First-principles data

crystal & space group & system & functional & remark & formation enthalpy [eV/atom] & experiment \\
\hline
Li$_2$YScTe$_4$ & P2/m, #10 & - & SevenNet-0 (machine-learned potential) & - & -1.28 & - \\
TiSnSe$_4$O$_{12}$ & P$\bar{1}$, #2 & - & PBEsol & - & -1.37 & - \\
Ag$_2$InAlSSe$_3$ & P1, #1 & - & SCAN & doubtful: it includes the strain energy of another functional's geometry & -0.63 & - \\
PdAgSn$_6$ & R$\bar{3}$, #148 & - & HSE06 & - & -0.03 & - \\
Ni$_2$Pd$_4$Co$_3$In$_3$ & P3m1, #156 & - & PET-OMat-S (machine-learned potential) & - & -0.07 & - \\
CoNiCl$_6$ & R3m, #160 & - & rev-vdW-DF2 & - & -0.69 & - \\
α-diplatinum silicide & - & - & RPA@PBEsol & doubtful: it includes the strain energy of another functional's geometry & -0.68 & formation enthalpy -0.64 eV/atom (298.15 K, calorimetry) \\
SnReS2Se2 & P-3m1 & - & PET-OMat-S (machine-learned potential) & doubtful: it includes the strain energy of another functional's geometry & -0.15 & - \\
CrB-type YGe & - & - & optB88-vdW & - & -0.94 & - \\
Rb$_2$PdNiH$_6$ & P$\bar{3}$m1, #164 & - & BLYP & doubtful: it includes the strain energy of another functional's geometry & -0.18 & - \\
TaZrTi$_2$O$_8$ & P422, #89 & - & LDA & doubtful: it includes the strain energy of another functional's geometry & -3.37 & - \\
Ag$_2$Zn$_3$In$_3$ & R32, #155 & - & LDA & - & 0.07 & - \\
Pb3HgSTe3 & R3m & - & MACE-MPA-0 (machine-learned potential) & - & -0.34 & - \\
MgAlB4 & P6/mmm & - & r²SCAN & - & -0.19 & - \\
Zr$_5$PbSe$_8$ & C2/m, #12 & - & r²SCAN+rVV10 & - & -1.30 & - \\
CrMo$_3$C$_2$N$_2$ & P$\bar{6}$m2, #187 & - & r²SCAN & - & -0.28 & - \\
CoPtSn8 & C222 & - & r²SCAN & - & -0.07 & - \\
Cu$_7$Fe & I4/mmm, #139 & - & optB88-vdW & doubtful: it includes the strain energy of another functional's geometry & 0.12 & - \\
Ca$_4$RhIn$_3$ & Pmm2, #25 & - & AM05 & doubtful: it includes the strain energy of another functional's geometry & -0.39 & - \\
Al$_2$TaNbO$_8$ & P2, #3 & - & r²SCAN & - & -3.19 & - \\
Sr$_3$Ni$_2$O$_5$ & Cmmm, #65 & - & r²SCAN & - & -2.19 & - \\
Ti$_2$Si$_2$MoC$_5$ & P3m1, #156 & P3m1 ordering, 12% unlike pairs & vdW-DF3-opt1 & doubtful: it includes the strain energy of another functional's geometry & 0.00 & - \\
CrFeCo$_4$Al$_2$ & R$\bar{3}$m, #166 & - & r²SCAN+rVV10 & doubtful: it includes the strain energy of another functional's geometry & -0.30 & - \\
BaTiTe3 & P3m1 & - & PBEsol & - & -0.85 & - \\